When MgZnO2 (space group P3m1, trigonal) (-1.5% strain along [1-100], no Poisson relaxation) is calculated with GW (G₀W₀@LDA), the computed smallest direct gap is 3.674 eV. As measured, MgZnO2 (alloy, P63mc) has a band gap of 4.5 eV (film).
We ran PBE on Hf2CN (space group P4/mmm, tetragonal) and found that its volume is 12.2 Å³/atom.
We ran PET-MAD-S 1.6 (machine-learned potential) on Ag (space group Fm-3m, cubic) and found that its shear modulus (Hill average) is 30.06 GPa, its Young's modulus (Hill average) is 80.57 GPa, its elastic constant C11 is 107.1 GPa, its elastic constant C12 is 72.35 GPa, its elastic constant C44 is 43.40 GPa and its Poisson's ratio (Hill average) is 0.340. Measurements on it find a shear modulus of 29 GPa (fcc), a Young's modulus of 75.8 GPa (fcc, average), a C11 of 124 GPa (A1, single crystal, 298 K, adiabatic), a C12 of 89.7 GPa (single crystal, 293 K, isothermal), a C44 of 45.3 GPa (single crystal, 298 K) and a Poisson's ratio of 0.38 (298 K).
When Ge2SiN4 (space group P2_1/m, monoclinic) ((001) plane strained biaxially by +3%) is calculated with PBE (remark: doubtful), the energy relative to the unstrained cell is 23.38 meV/atom.